DFT results

PtNiO4 (No. 10) (no spin) was studied in r²SCAN+U, where its volume equals 9.7 Å³/atom.
Within DFT-HSE06, Th3PoO8 (No. 166) is found to have a calculated least direct gap of 4.94 eV, a density of 10.08 g/cm³ and an energy above competing phases of 32 meV/atom.
GeO2 (No. 141) was studied in DFT-HSE06, where its volume equals 10.3 Å³/atom. Measurements on GeO2 (P42/mnm) find a volume of 9.20 Å³/atom (diffraction).
Within r²SCAN+rVV10, the BiSrLi(210) surface (No. 62) is found to have a surface energy of 0.69 J/m2.
Within spin-polarised G0W0@r²SCAN (with r²SCAN+U's spin-orbit coupling added), RhCrF6 (No. 148) (start: r²SCAN) is found to have a band gap by G0W0 from r2SCAN with spin-orbit coupling of 3.88 eV, a splitting of the conduction edge between the spins by G0W0 from r2SCAN with spin-orbit coupling of 0.20 eV and a margin from the conduction edge up to the lowest empty d level by G0W0 from r2SCAN with spin-orbit coupling of 0.00 eV.
Within DFT-r2SCAN, Nb4BaK3O12 (No. 229) is found to have a volume of 13.0 Å³/atom.
GdAu3O6 (I41/a) was studied in DFT-r2SCAN (remark: the magnetic order is undecided), where its net moment equals 0.70 μB/atom.
Within r²SCAN+U, WScO4 (No. 65) is found to have a volume of 11.7 Å³/atom.